Calculations on Sr6PbFe4O10Cl6 in P-4m2, No. 115 with r2SCAN+U yield a ΔHf of -2.4 eV atom⁻¹.
Calculations on the (0 0 1) facet of γ-MoTe2 with r2SCAN+rVV10 yield an E_surf of 0.2 J/m2.
Calculations on NaLiPbSnBi6 in P2_1/m, No. 11 with r2SCAN+rVV10 yield an average volume per atom of 31 Å3/atom.
Calculations on AlGeO3 in P-31m, No. 162 with hybrid DFT (HSE06) yield a theoretical Eg^dir of 5.04 eV, a ρ of 4.21 g/cm³ and an energy relative to competing phases of 6 meV/atom.
Calculations on RaSiO3 in P63/mmc with DFT (r2SCAN) yield a ρ of 7.34 g/cm³, an energy relative to competing phases of 183 meV/atom and a crystal binding energy relative to isolated atoms of 5.92 eV atom⁻¹.
Calculations on BaSrZr2SeS5 in P21/m (gap: own, wavelength: 1550, thickness: 500) with r2SCAN with independent particles and r2SCANh's gap, at long wavelengths yield a long-wavelength refractive index (IPA) of 2.62 and a zero-frequency birefringence at the independent-particle level of 0.185.
Calculations on Sr2BiO4 in Pbam, No. 55 with DFT (r2SCAN) yield a smallest principal plasma frequency ħω_p of 1.20 eV, a median-to-maximum ratio of the plasma frequencies along the three principal axes of 0.53, a solar-weighted absorptance of a planar surface of 83 %, a luminous transmittance in daylight (10 nm film) of 87 %, a localized surface plasmon resonance quality factor −ε1/ε2 at 633 nm of 0.00 and a reflectance at 633 nm of 14 %.
With DFT (r2SCAN), we obtain for In2SnSe4 in P-3m1, No. 164 a modulus of rigidity (G) of 11 GPa and a tensile modulus of 29 GPa.
With DFT (r2SCAN), we obtain for ZrW2O8 in C2/m a K0 of 21 GPa. In experiments on ZrW2O8 (P213), the bulk modulus is 104.3 GPa (0 K, resonant ultrasound).
Calculations on CsKPdP2 in Cmcm, No. 63 with r2SCAN+rVV10 yield an average volume per atom of 28 Å3/atom.
Calculations on Y4SiS3 in I4/mmm, No. 139 (spin-orbit: if heavy) with DFT (r2SCAN) yield a 300 K resistivity of 8-nm-wide square nanowires from r2SCAN, corrected for spin-orbit interaction where applicable of 34.7 micro-ohm cm.
Calculations on Li4Ag2Te3 in P-3m1, No. 164 with r2SCAN+D4 yield a ρ of 4.96 g/cm³ and an energy relative to competing phases of 15 meV/atom.
Calculations on Zn2Ge3O8 in P4_332, No. 212 with DFT (r2SCAN) yield a K0 of 163 GPa.
Calculations on CoOCl in Pmmn with r2SCAN+U+rVV10 yield a theoretical Eg^dir of 1.54 eV.
With Meep, on r2SCAN with the gap of HSE06, we obtain for CuAlGe2As4 in I-4, No. 82 a 365 nm extinction ratio as a wire-grid polarizer of 30.9 dB and a wire-grid polarizer transmittance at 365 nm of 64 %.
With DFT (r2SCAN), we obtain for Zr3TiSbTe3 in P-6m2, No. 187 an average volume per atom of 24 Å3/atom.